At the SOGGA level, Ag₂HgSnSe₂Te₂ in Fmm2, no. 42 shows an atomic volume of 30 Å³ per atom.

At the PET-OMat-S+D3(BJ) (machine-learned potential) level, Al₆As₅Sb in Pmm2, no. 25 shows an E_form of -0.3 eV per atom.

At the SCAN+rVV10 level, InGaTe₃ in Cmc2₁, no. 36 (uniaxial [100] strain of +4.5%) shows a calculated minimum vertical band gap of 0.591 eV.

At the DFT-LDA level, germanium ditelluride in P2₁/c, no. 14 (under 1.5 GPa pressure) shows a density of states N(E) averaged over approximately EF ± 0.4 eV of 0.291 states/eV per atom.

According to r²SCAN, Sn₃GeO₈ in P4̄m2, no. 115 (under 2.5 GPa pressure) has an atomic volume of 13 Å³ per atom.

According to BLYP, W₅Ag in Cmmm, no. 65 (biaxial ε∥ = +2%, (001) plane) has an atomic volume of 17 Å³ per atom.

At the r2SCAN+rVV10 level, GaPOS₃ in P1, no. 1 (ε = +2.4% along [001], all other strain components zero) shows a strain energy per atom of 1.803 meV/atom and an axial stress under uniaxial loading (tensile positive) of 1.169 GPa.

At the HISS level, In₅PAs₂Sb₂ in C2/m, no. 12 (+6.75% [001]/[010] shear strain) shows a calculated band gap Eg of 0.0 eV.

At the GGA-PBEsol level, TiCuGe in P4/nmm, no. 129 shows a lowest Γ-point phonon frequency excluding acoustic modes (imaginary reported as negative) of 109.9 cm-1, a ρph(300 K) in the ab plane of 14.42 μΩ cm, a c-axis ρe-ph at 300 K of 13.82 μΩ cm, a dimensionless electron–phonon coupling λel-ph of 0.212 and an average distance an electron travels between collisions at 300 K of 9.751 nm.

At the rev-vdW-DF2 level, NbRu₂ in I4/mmm, no. 139 shows a density of states N(E) averaged over approximately EF ± 0.2 eV of 0.847 states/eV per atom and a mean Fermi speed of 4.279 10⁵ m/s.

According to GGA-PBEsol, β-molybdenum digermanide has an E_form of -0.2 eV per atom.

According to TASK, rock-salt indium phosphide (biaxial ε∥ = +0.5%, (110) plane) has a density of states N(E) averaged over approximately EF ± 0.2 eV of 0.466 states/eV per atom and a mean Fermi speed of 6.840 10⁵ m/s.

According to HSE, Li₃Ag₂AuAt₆ in P31m, no. 157 has a density ρ of 6.248 g/cm^3, a nearest-neighbor distance averaged over all atoms of 2.889 angstrom, a cell length a of 8.237 angstrom, a lattice parameter c of 7.660 angstrom, a mean Ag–neighbor distance (4 nearest neighbors) of 2.942 angstrom and a mean Au–neighbor distance (4 nearest neighbors) of 2.894 angstrom.

According to r²SCAN, GeSiC₂ in P4̄m2, no. 115 (under 5 GPa pressure) has a cell length a of 3.133 angstrom, a lattice parameter c of 4.423 angstrom, a density ρ of 4.772 g/cm^3, a nearest-neighbor distance averaged over all atoms of 1.900 angstrom, a min. Ge–1NN distance of 1.954 angstrom and a distance from Ge to its farthest first-shell neighbor of 1.954 angstrom.

At the r²SCAN level, Ti₃Ru₂In₃ in P6̄2m, no. 189 shows an E_form of -0.4 eV per atom.

According to GGA-PBEsol, BaSrAl₂Ga₂O₈ in P3̄, no. 147 (biaxially strained by +1% in the (0001) plane, cell otherwise fixed) (remark: without LO-TO splitting) has a maximum zone-center phonon frequency (no LO-TO splitting) of 888 cm-1.

According to GGA-PBEsol, BiSb₃Nb₄O₁₆ in P1, no. 1 (remark: doubtful: the cell isn't fully relaxed) has a directional harmonic mean hole mass ⟨1/mh*⟩⁻¹ of 1.450 mₑ, a GH of 35.04 GPa, a Young's modulus (Voigt–Reuss–Hill average) of 90.55 GPa, an ω_max(Γ) of the simulation cell of 871.1 cm-1, a mixing energy relative to BiNbO₄ and SbNbO₄ in the P1̄ structure of -0.839 meV/atom and a polycrystalline Poisson's ratio ν (Hill average) of 0.292.

According to GGA-PBEsol, Ag₂ZnSiO₄ in Pc, no. 7 (biaxial ε∥ = -1.5%, (001) plane) has a strain energy per atom of 1.920 meV/atom and a mean in-plane stress (negative in compression) of -1.579 GPa.

Measurements on unstrained As2Te3 (alpha, monoclinic, C2/m) find a highest zone-centre phonon of 200 cm⁻¹ (powder, 300 K, Raman spectroscopy). At the DFT-LDA level, monoclinic arsenic telluride (uniaxial [001] strain of -4.5%) (remark: without LO-TO splitting) shows a maximum zone-center phonon frequency (no LO-TO splitting) of 194 cm-1.

At the r²SCAN level, Ba3In2As3P in C2 shows an electron effective mass of 0.21 mₑ.

As measured, NiSi (B31 (MnP type), Pnma) has a density of 5.86 g/cm³. According to r²SCAN, B20 nickel monosilicide has a cell length a of 4.465 angstrom, a density ρ of 6.477 g/cm^3 and a nearest-neighbor distance averaged over all atoms of 2.334 angstrom.

At the r2SCAN+rVV10 level, Ti2GeO in R3m shows an atomic volume of 13 Å³ per atom.

According to DFT-LDA, BaBi₂Te₄ in R3̄m, no. 166 has a calculated minimum vertical band gap of 0.459 eV.

According to r²SCAN, monocalcium aluminate in P2₁/m, no. 11 (biaxially strained by +1.6% in the (001) plane, cell otherwise fixed) has a lowest Γ-point phonon frequency excluding acoustic modes (imaginary reported as negative) of 141.8 cm-1.